## La4Co2Sn5 in #12
DFT (PBE) results
a: 14.33 Å
unit-cell edge length b: 4.620 Å
length of lattice vector c: 11.12 Å
conventional unit cell angle β: 128.3 degrees

## Zn4SnSiO8 in #82, lattice parameters set to Zn4GeSiO8 values
DFT (PBEsol) results
effective mass of electrons: 0.26 m0

## B3 AlSb, uniaxial strain ∥ [110]: -2.4%
GW (G0W0 from PBE) results
calculated smallest valence-to-conduction band gap at the same k-point: 2.240 eV
experiment: unstrained AlSb (F-43m): smallest direct gap 2.2 eV (Gamma-point gap)

## NaZnHCl2 in #47, external pressure of 20 GPa
DFT (PBE) results
calculated band gap: 2.0 eV

## NbReS2Se2 in Cm
PBE+D3(BJ) results
formation energy per atom: -0.9 eV atom⁻¹

## Sb2S3 in #12, biaxial ε_∥ = +1.5%, (001) plane
r²SCAN+D3(BJ) results
mean atomic volume: 26 A^3/atom
experiment: unstrained Sb2S3 (Pnma): volume 24.22 Å³/atom (128 K, diffraction)

## Mg2AsI in #156, (10-10) biaxial strain, ε_∥ = -2.25%, ε_⊥ = 0
DFT-LDA results
calculated smallest valence-to-conduction band gap at the same k-point: 1.616 eV

## In3Al3AsSb5 in #25, biaxial ε_∥ = -1%, (001) plane
DFT (PBEsol) results
mean atomic volume: 30 A^3/atom